First-principles data

Task: estimate the HSEsol result for ordered In0.5Al0.5N [No. 156].
Answer: calculated electronic band gap 2.1 eV
As measured, In0.5Al0.5N (alloy, wurtzite, P63mc) has an optical gap of 2.56 eV (film, sputtered on sapphire, degenerate n-type 10^20-10^21 cm-3, Burstein-Moss shifted).

Q: What does revPBE give for BaSr2Sn3O6 [No. 5] (on the lattice of BaSr2Co3O6)?
A: The calculated electronic band gap is 0.5 eV.

Task: estimate the HSE06@PBE result for Li2BiNbO6 [No. 146] (+1% uniaxial strain along [0001]).
Answer: calculated electronic band gap 3.0 eV

Task: estimate the PW91+U result for LaFeO3 [No. 156] (on the lattice of LaScO3).
Answer: calculated electronic band gap 1.5 eV

Q: What does hybrid DFT (HSE06) give for GeSi5N8 [I-4]?
A: The calculated electronic band gap is 5.2 eV.

Q: What does DFT-LDA give for In2GaP3 [No. 44] (+1.5% uniaxial strain along [100])?
A: The calculated electronic band gap is 0.8 eV.

Q: What does DFT (PBEsol) give for Ca3Au8 [Im-3m] (at 6 GPa)?
A: The calculated electronic band gap is 0.0 eV.

Task: estimate the revTPSS result for Ti3Mo5CN7 [No. 8] (+3.6% biaxial strain in the (010) plane).
Answer: calculated electronic band gap 0.0 eV

Q: What does DFT (r2SCAN) give for BiSi3 [No. 229] (-1% biaxial strain in the (001) plane)?
A: The calculated electronic band gap is 0.0 eV.

Task: estimate the DFT (PBE) result for cubic perovskite KMnF3 [No. 221] (spins alternating (111) planes).
Answer: calculated electronic band gap 2.6 eV

Q: What does HSE03 give for KLaZrTiO6 [No. 82] (+1.5% biaxial strain in the (001) plane)?
A: The calculated electronic band gap is 3.7 eV.

Q: What does HSEsol give for rhombohedral BiAlO3?
A: The calculated electronic band gap is 3.9 eV.

Task: estimate the DFT (PBE) result for LaLuAl2O6 [No. 155] (-1.2% biaxial strain in the (0001) plane).
Answer: calculated electronic band gap 4.8 eV

Task: estimate the DFT-LDA result for Cu4AlVO8 [No. 10].
Answer: calculated electronic band gap 0.0 eV

Task: estimate the rSCAN result for ordered Sn0.875Si0.125C [No. 156] (on the lattice of Ge7SiC8).
Answer: calculated electronic band gap 0.0 eV

Task: estimate the DFT (r2SCAN) result for BaTe [No. 225] (on the lattice of EuTe).
Answer: calculated electronic band gap 1.3 eV

Q: What does HSE06@PBE give for ordered W0.75Mo0.25O3 [No. 75] (-0.75% biaxial strain in the (001) plane)?
A: The calculated electronic band gap is 2.3 eV.

Task: estimate the revPBE result for NaBiS2 [No. 141].
Answer: calculated electronic band gap 0.8 eV
Measurements on NaBiS2 (alloy, Fm-3m) find a band gap of 1.4 eV (nanostructure, optical absorption).

Q: What does RPBE give for Fe2IrPd [No. 123] (-1.6% biaxial strain in the (001) plane)?
A: The calculated electronic band gap is 0.0 eV.

Q: What does SCC-DFTB (tight binding) give for Ag [Fm-3m] (+1.5% uniaxial strain along [110])?
A: The calculated electronic band gap is 0.0 eV.
Experiment gives unstrained Ag (Fm-3m) a band gap of 0 eV (a metal, no gap).

Task: estimate the PBE0 result for RbF [F-43m].
Answer: calculated electronic band gap 7.3 eV
Measurements on RbF (NaCl structure, Fm-3m) find a band gap of 10.3 eV.

Q: What does hybrid DFT (HSE06) give for YAl5N6 [P-3m1]?
A: The calculated electronic band gap is 1.2 eV.

Task: estimate the DFT (PBEsol) result for YNbO4 [No. 115] (at 2 GPa).
Answer: calculated electronic band gap 1.7 eV
Experimentally, YNbO4 (C2/c) at ambient pressure has a band gap of 4.4 eV (transmittance).

Q: What does HSEsol give for KCuHgI4 [No. 16]?
A: The calculated electronic band gap is 2.0 eV.